First-principles data

According to PBEsol, potassium neodymium selenide (KNdSe2) (#166) has a crystal density of 4.755 g/cm³, a mean nearest-neighbor separation of 3.019 Å, a cell parameter a of 4.283 Å, a lattice constant c of 22.51 Å and an average distance from the Nd site to its 6 nearest neighbors of 2.925 Å. Experiment gives it a = 4.313 Å (single crystal, 300 K, single-crystal X-ray diffraction).